crystal & space group & case & theory & V/N [Å^3/atom] & expt. \\
\hline
MgZnSSe & R3m & - & rev-vdW-DF2 & 23.0 & - \\
TaLi2PO6 & R3, #146 & - & revPBE & 9.4 & - \\
Zn3PAs & P-6m2, #187 & - & DFT-PBEsol & 19.5 & - \\
ordered SnZr0.5Hf0.5O3 & Pmm2, #25 & - & DFT-PBEsol & 14.1 & - \\
TiZrNbHfO8 & I-4, #82 & +2.4% isotropic strain within the (001) plane & DFT-PBE & 11.5 & - \\
AlB5P6 & Amm2, #38 & - & PBE+D3(BJ) & 16.3 & - \\
ordered Ba0.5Sr0.5ZrO3 & P4/mmm, #123 & -1% isotropic strain within the (001) plane & DFT-PBEsol & 14.2 & - \\
Pt & - & - & DFT-PBE & 15.6 & volume 15.09 Å³/atom (diffraction) \\
Ti5Ga4 & P63/mcm & - & DFT (r2SCAN) & 15.9 & volume 16.21 Å³/atom (diffraction) \\
PtPdGe2 & P4mm, #99 & space group Pmm2 prior to optimization & MACE-MPA-0 (machine-learned potential) & 16.0 & - \\
PdCo3 & P-6m2, #187 & - & DFT-PBEsol & 11.7 & - \\
ordered Sn0.125Ge0.875 & Amm2, #38 & -1% uniaxial strain parallel to [100] & GFN1-xTB (tight binding) & 25.1 & - \\